At the HSE06@PBE level, In3GaSe4 (space group P3m1) (+2% biaxial strain in the (0001) plane, other dimensions held) shows a theoretical smallest direct gap of 0.533 eV. According to PBEsol, BaCaSn2O6 (space group Amm2) (on the lattice of BaCaTi2O6) has a theoretical smallest direct gap of 3.564 eV. According to HSE06, N7Sc4Y3 (space group Cm) has a theoretical smallest direct gap of 1.677 eV. According to HSEsol, GaAlN2 (space group Cm) has a theoretical smallest direct gap of 3.994 eV. According to PBEsol, AlN (space group F-43m) ([111] axis strained uniaxially by +0.75%) has a theoretical smallest direct gap of 3.849 eV. In experiments on AlN (F-43m), the smallest direct gap is 5.93 eV (film, spectroscopic ellipsometry). At the r2SCAN level, cubic perovskite AgO3Ta shows a theoretical smallest direct gap of 2.614 eV. At the RPBE level, MoO12W3 (space group P4/mmm) (ε_biax = -2.4% in the (110) plane) (remark: doubtful: the gap is so narrow that the bands may be crossed or inverted) shows a theoretical smallest direct gap of 0.139 eV. At the GW (G₀W₀@PBEsol) level, Si7Sn (space group P-43m) (ε_biax = +0.5% in the (001) plane) shows a theoretical smallest direct gap of 0.571 eV. At the r2SCAN level, GaInN2 (space group P3m1) shows a theoretical smallest direct gap of 0.657 eV. Measurements on In0.5Ga0.5N (alloy, wurtzite, P63mc) find a band gap of 1.75 eV (film, 295 K, optical absorption). According to PBEsol, NaMgBi (space group P4/nmm) has a theoretical smallest direct gap of 0.169 eV. At the RPBE level, Mg2O6SiTi (space group R3) shows a theoretical smallest direct gap of 3.357 eV. According to HSE06, Sr2HfSiO6 (space group Fm-3m) has a theoretical smallest direct gap of 5.926 eV.